We ran DFT-r2SCAN on pyrochlore Y₂V₂O₇ and found that its maximum local magnetic moment is 0.84 μ_B, its magnetic polarization J is 0.19 T, its unsigned degree of spin polarisation at E_F is 100 % and its FM stabilisation energy against the most favourable competing order is 9 meV per magnetic atom.

We ran DFT-r2SCAN on Cu3Ru4O12 (Im-3) and found that its maximum local magnetic moment is 1.13 μ_B, its magnetic polarization J is 0.41 T, its unsigned degree of spin polarisation at E_F is 97 % and its FM stabilisation energy against the most favourable competing order is 28 meV per magnetic atom.

When ZnMnFe₄O₈ (F4̄3m, no. 216) is calculated with r2SCAN+U, the maximum local magnetic moment is 4.00 μ_B, the magnetic polarization J is 1.14 T and the FM stabilisation energy against the most favourable competing order is -113 meV per magnetic atom. Experimentally, Mn0.5Zn0.5Fe2O4 (alloy, Fd-3m) has a saturation magnetisation of 0.25 T (ceramic).

When Ba2Cu2Al (R-3m) is calculated with DFT-r2SCAN (remark: the magnetic order is undecided), the maximum local magnetic moment is 0.02 μ_B, the magnetic polarization J is 0.02 T and the unsigned degree of spin polarisation at E_F is 5 %.

We ran DFT-r2SCAN on Cr₄Al (I4/m, no. 87) and found that its maximum local magnetic moment is 2.47 μ_B, its magnetic polarization J is 0.00 T and its FM stabilisation energy against the most favourable competing order is -303 meV per magnetic atom.

When LaFeSi₂ (Cmcm, no. 63) is calculated with DFT-r2SCAN, the maximum local magnetic moment is 2.28 μ_B, the magnetic polarization J is 0.00 T, the unsigned degree of spin polarisation at E_F is 0.00 % and the FM stabilisation energy against the most favourable competing order is -22 meV per magnetic atom.

We ran DFT-r2SCAN on SrCo₂Ge₂ (I4/mmm, no. 139) and found that its maximum local magnetic moment is 1.34 μ_B, its magnetic polarization J is 0.00 T, its unsigned degree of spin polarisation at E_F is 0.00 % and its FM stabilisation energy against the most favourable competing order is -31 meV per magnetic atom.

When 1T-Gd2CCl2 (P-3m1) is calculated with r2SCAN+rVV10 (remark: the magnetic order is undecided), the maximum local magnetic moment is 6.96 μ_B, the magnetic polarization J is 0.00 T and the FM stabilisation energy against the most favourable competing order is 0.0 meV per magnetic atom.

When Co₃Os (Fm3̄m, no. 225) is calculated with DFT-r2SCAN, the maximum local magnetic moment is 2.15 μ_B, the magnetic polarization J is 1.79 T, the unsigned degree of spin polarisation at E_F is 59 % and the FM stabilisation energy against the most favourable competing order is 127 meV per magnetic atom.

When Ti₅CuSn₃ (P6₃/mcm, no. 193) is calculated with r2SCAN+rVV10, the maximum local magnetic moment is 0.63 μ_B, the magnetic polarization J is 0.17 T, the unsigned degree of spin polarisation at E_F is 9 % and the FM stabilisation energy against the most favourable competing order is 6 meV per magnetic atom.

When Y₂Mn₂O₇ (Fd3̄m, no. 227) is calculated with DFT-r2SCAN, the maximum local magnetic moment is 2.58 μ_B, the magnetic polarization J is 0.58 T and the FM stabilisation energy against the most favourable competing order is 1 meV per magnetic atom. In the lab, it shows a saturation moment per atom of 0.4818 μB (powder, 5 K, magnetization versus field).

When Bi₇Cu₁₆NbO₃₂ (C2, no. 5) is calculated with r2SCAN+U (remark: the magnetic order is undecided), the maximum local magnetic moment is 0.65 μ_B, the magnetic polarization J is 0.00 T and the FM stabilisation energy against the most favourable competing order is -5 meV per magnetic atom.